Calculated properties

- tetragonal C<sub>2</sub>TaV [P4/mmm]: DFT (r2SCAN) compression modulus 323 GPa
- tetragonal Al<sub>2</sub>AsP [P-4m2]: GFN1-xTB (tight binding) average volume per atom 21.5 Å^3/atom
- tetragonal CuIr<sub>2</sub> [I4/mcm], under biaxial strain of -2% in the (001) plane: DFT (PBEsol) DOS within ~0.2 eV of E<sub>F</sub> 1.565 states/eV per atom, ΔE vs. the undeformed cell 11.24 meV/atom, average in-plane stress (σ<sub>xx</sub> + σ<sub>yy</sub>)/2 (tensile > 0) -6.282 GPa
- Ga<sub>2</sub>In<sub>4</sub>SSe<sub>5</sub>, sheet, under an in-plane biaxial strain of +0.75%: PBE+D3 (remark: doubtful) CBM depth below vacuum 4.09 eV
- monoclinic AlB<sub>4</sub>CdIr<sub>4</sub> [C2/m]: PET-MAD-S 1.6 (machine-learned potential) E<sub>form</sub> -0.34 eV per atom
- orthorhombic O<sub>5</sub>SbTa [Cmmm], at 10 GPa: DFT (PBE) calculated minimum direct band gap 0.869 eV
- LuBiAl2O6 [Fm-3m]: HSE06@PBE calculated band gap E<sub>g</sub> 4.00 eV
- trigonal O<sub>2</sub>Sn [P3<sub>2</sub>21], using the TiO<sub>2</sub> cell parameters: hybrid DFT (HSE06) calculated band gap E<sub>g</sub> 3.50 eV [lab value: unstrained O2Sn (phase not stated): band gap = 3.6 eV (bulk, approximate)]
- MoS<sub>4</sub>W, sheet: GFN1-xTB (tight binding) (remark: without LO-TO splitting) highest-frequency Γ mode without LO–TO splitting 433 cm-1
- cubic TiW [Pm-3m], under biaxial strain of -1% in the (001) plane: PET-OMAD-S (machine-learned potential) average volume per atom 15.4 Å^3/atom
- LaSiGeTaO$_8$ [I$\bar{4}$m2], +1.5% biaxial strain in the (100) plane: DFT (PBE) (remark: doubtful) hole eff. mass (directional harmonic avg.) 0.978 m0
- monoclinic GeO<sub>7</sub>SiY<sub>2</sub> [Cm]: SevenNet-l3i5 (machine-learned potential) (remark: without LO-TO splitting) highest-frequency Γ mode without LO–TO splitting 981 cm-1
- trigonal LiNbO<sub>3</sub>: DFT (PBEsol) average volume per atom 10.5 Å^3/atom [lab value: volume = 10.63 Å³/atom (293 K, diffraction)]
- monoclinic GaIn<sub>2</sub>N<sub>4</sub>Y [Pm], +1% uniaxial strain parallel to [001]: DFT (r2SCAN) ΔE vs. the undeformed cell 0.658 meV/atom, tension-positive uniaxial stress 1.485 GPa
- monoclinic Mo<sub>4</sub>S<sub>3</sub>Se<sub>5</sub> [Cm], -1% uniaxial strain parallel to [010]: GFN1-xTB (tight binding) average volume per atom 19.1 Å^3/atom
- monoclinic C<sub>2</sub>Ge<sub>7</sub>Sn<sub>3</sub> [Cm]: DFT (r2SCAN) average volume per atom 21.4 Å^3/atom
- 14H-CSi [P3m1]: DFT (r2SCAN) E<sub>form</sub> -0.36 eV per atom [lab value: CSi (phase not stated): formation enthalpy = -65.3 kJ/mol (298 K, marked uncertain)]
- tetragonal O<sub>5</sub>Ti<sub>4</sub> [I4/m]: DFT (PBE) unit cell dimension a 6.636 Å, c-axis lattice parameter 4.173 Å, density ρ 4.906 g/cm³, average nearest-neighbor distance 2.046 Å, smallest first-neighbour distance of titanium 2.014 Å, d<sub>max</sub> from Ti to its first coordination shell 2.143 Å [lab value: a = 6.594 Å (ordered tetragonal superstructure, long annealed at 700 and 400 C)]
- tetragonal CuNiSc<sub>2</sub>V<sub>2</sub> [P4/mmm]: vdW-DF-cx (remark: doubtful: it includes the strain energy of another functional's geometry) E<sub>form</sub> 0.01 eV per atom
- GeSb<sub>2</sub>Te<sub>4</sub>, sheet, -1% uniaxial strain along the shortest lattice vector: DFT (PBE) ΔE vs. the undeformed cell 0.606 meV/atom, uniaxial membrane stress (negative in compression) -0.859 N/m
- Y2ScInN4 [P2/m]: MACE-MPA-0+D3(BJ) (machine-learned potential) E<sub>form</sub> -1.41 eV per atom
- monoclinic NaNiS<sub>2</sub> [C2/c]: DFT (PBEsol) lowest ω<sub>opt</sub>(Γ) (< 0 if imaginary) 71.35 cm-1
- hexagonal MgN<sub>2</sub>Si [P-6m2]: DFT-LDA E<sub>form</sub> 0.26 eV per atom
- θ-Al<sub>2</sub>O<sub>3</sub> [C2/m], applied [001]–[010] shear of +3.38%: MACE-MPA-0 (machine-learned potential) (remark: without LO-TO splitting) highest-frequency Γ mode without LO–TO splitting 796 cm-1 [lab value: unstrained Al2O3 (corundum, R-3c): highest zone-centre phonon = 751 cm⁻¹ (ceramic, Raman backscattering)]
- rock-salt BaSe [Fm-3m], at 1 GPa: GW (G₀W₀@PBE) calculated band gap E<sub>g</sub> 2.93 eV [lab value: BaSe (NaCl type, Fm-3m) at ambient pressure: band gap = 3.42 eV (single crystal, 2 K, indirect, X conduction band to Γ valence band)]
- W2IrCo2B5 [Imm2]: DFT (PBE) E<sub>form</sub> -0.24 eV per atom
- tetragonal GeTa [I-4m2], using the GaGe cell parameters: r2SCAN+SOC calculated band gap E<sub>g</sub> 0.00 eV
- orthorhombic Cl<sub>2</sub>GeSb<sub>2</sub>Si [Pmm2]: PBE+D3(BJ) average volume per atom 29.3 Å^3/atom
- cubic Cl<sub>6</sub>InKLiRb [F-43m]: DFT (PBEsol) E<sub>form</sub> -1.66 eV per atom
- trigonal Si<sub>2</sub>Sn [P3m1], -3.6% equibiaxial strain in (0001), other strain components zero: DFT (PBE) DOS within ~0.4 eV of E<sub>F</sub> 0.206 states/eV per atom, average in-plane stress (σ<sub>xx</sub> + σ<sub>yy</sub>)/2 (tensile > 0) -6.295 GPa
- monoclinic CSi<sub>4</sub>Sn [Cm], -2.25% equibiaxial strain in (010), other strain components zero: DFT (PBE) average nearest-neighbor distance 2.113 Å, smallest first-neighbour distance of silicon 1.852 Å, d<sub>max</sub> from Si to its first coordination shell 2.533 Å
- trigonal As<sub>2</sub>O<sub>6</sub>Sr [P-31m]: MS2 calculated minimum direct band gap 4.215 eV